DFT results

With PW91, we obtain for trigonal HfSeTe [P3m1, no. 156] (remark: doubtful: it includes the strain energy of another functional's geometry) a ΔHf of -1.08 eV per atom. With LDA, we obtain for GeBi2Te4 [R3m] a ΔHf of -0.15 eV per atom. In the lab, GeBi2Te4 (R-3m) shows a formation enthalpy of -0.2218 eV/atom (powder, 298 K, EMF of concentration cells). With SevenNet-l3i5 (machine-learned potential), we obtain for orthorhombic Hf2ZrTaSi8 [C222, no. 21] a ΔHf of -0.54 eV per atom. Calculations on trigonal GaInAsSb [P3m1, no. 156] with revPBE (remark: doubtful: it includes the strain energy of another functional's geometry) yield a ΔHf of -0.22 eV per atom. With PET-MAD-S 1.6 (machine-learned potential), we obtain for CdHg3Zn2Te6 [P1] a ΔHf of -0.40 eV per atom. With PBEsol, we obtain for hexagonal Ni3Cu3Sn2 [P-6m2, no. 187] a ΔHf of -0.13 eV per atom. With PET-OMat-S (machine-learned potential), we obtain for hexagonal K3P [P63/mmc, no. 194] a ΔHf of -0.23 eV per atom. Calculations on NbSiC2 [P63mc] with PBE yield a ΔHf of 0.09 eV per atom. With PBE, we obtain for monoclinic TaNbV2Se10 [Cm, no. 8] (remark: doubtful: it includes the strain energy of another functional's geometry) a ΔHf of -0.43 eV per atom. Calculations on cubic ZrP2O7 [Pa-3, no. 205] with PBE yield a ΔHf of -2.67 eV per atom. Calculations on tetragonal Cu2HgI4 with PBEsol yield a ΔHf of -0.38 eV per atom. With revTPSS, we obtain for orthorhombic Ca8Bi4SO [Cmmm, no. 65] (remark: doubtful: it includes the strain energy of another functional's geometry) a ΔHf of -1.42 eV per atom.